Simulation summary

Compound, Space group, System, lab value, Theory, Remark, Calculated band gap [eV]
Co2Pt2Mo3Ta, "Fmm2, orthorhombic", -, -, HSE12s, -, 0.00
Cu2AgIr, "P2/m, monoclinic", -, -, DFT (r2SCAN), -, 0.00
SnZn2C2, "Imm2, orthorhombic", -, -, rev-vdW-DF2, -, 0.00
Ba2CrNbO6, Fm-3m, "+1.6% uniaxial strain along [111], other dimensions held", -, DFT-PBEsol, not the ground state, 0.61
CdCu2SiSe3Te, "Cm, monoclinic", at a pressure of 0.5 GPa, -, AK13, -, 1.23
NaKFrP, "P-3m1, trigonal", -, -, r2SCAN+D3(BJ)+SOC, doubtful: it relaxed to a cell whose proportions differ from the given one's by over 8%, 0.47
PdCu2Cr, "Fm-3m, cubic", -, -, PBEsol+SOC, not the ground state, 0.00
SnGe7SeTe7, Cm, -, -, DFT-PBEsol, doubtful: the gap is so narrow that the bands may be crossed or inverted, 0.02
CsCl-type CsBr, -, (110) plane strained biaxially by -2.4%, unstrained CsBr (Pm-3m): band gap = 7.3 eV, GW (G0W0@r2SCAN), -, 7.00
Li3AuCl4, R3m, -, -, DD-r2SCANH, -, 4.53
TiSi2O6, "C2, monoclinic", +3.6% [010] uniaxial strain, -, DFT (LDA), -, 4.49
Cd4GeSTe4, "I4mm, tetragonal", -, -, hybrid DFT (HSE06), -, 0.00
IrSeBr, Pmmn, -, -, rVV10, -, 0.00
GeF2, "P4/nmm, tetragonal", -, -, hybrid DFT (HSE06), -, 4.88
MgHgTe2, "R3m, rhombohedral", -, -, GW (G0W0@PBEsol), -, 0.75
PtRh2Mg6, "P-3m1, trigonal", (0001) plane strained biaxially by -1%, -, DFT (r2SCAN), -, 0.00
LiNbO3-type MnTiO3, -, -, -, hybrid DFT (HSE06), not the ground state, 2.77
Al3Cu3Zr2Sc, "Amm2, orthorhombic", -, -, MVS, -, 0.00
AlNi2Hf2As, "I-42d, tetragonal", -, -, evGW@r2SCAN, -, 1.12
Pt2CoW, "P4/mmm, tetragonal", -, -, DFT (r2SCAN), not the ground state, 0.00
C19Cr2Fe3O19Sb2, P-1, -1% uniaxial strain along [010], -, DFT (r2SCAN), -, 1.87
InCuPbS3, Ama2, -, -, DFT (r2SCAN), -, 0.82
PdCo6Rh, "P-6m2, hexagonal", -, -, vdW-DF2, -, 0.00
In2CdS4, "R-3m, rhombohedral", -, "In2CdS4 (Fd-3m): band gap = 2.2 eV (single crystal, 0 K, electrical measurements)", LDA (VWN), -, 0.50
C4H10O, "P1, triclinic", -, -, SCC-DFTB+LJ (tight binding), -, 11.48
SnNb7, "I4/mmm, tetragonal", (110) plane strained biaxially by +1.2%, -, DFT (LDA), -, 0.00
La4GeAsTe2, "P2/m, monoclinic", "+1% biaxial strain in (010), no Poisson relaxation", -, hybrid DFT (HSE06), -, 0.00
HgAg2SiS3Te, "Cm, monoclinic", -, -, hybrid DFT (HSE06), -, 1.14
Cd5S2Se3, "I4/mmm, tetragonal", -2.4% [001] uniaxial strain, -, DFT (r2SCAN), doubtful: the gap is so narrow that the bands may be crossed or inverted, 0.13
HfS3, "P2_1/m, monoclinic", -, "band gap = 2.45 eV (monoclinic P2_1/m, single crystal, UV-VIS absorption)", r2SCAN+D3(BJ), -, 1.44
ReV2S6, "Cm, monoclinic", -1.5% [010] uniaxial strain, -, DFT (LDA), -, 0.00
PuSb, Fm-3m, +1.5% biaxial strain in the (001) plane, -, mBEEF, -, 0.00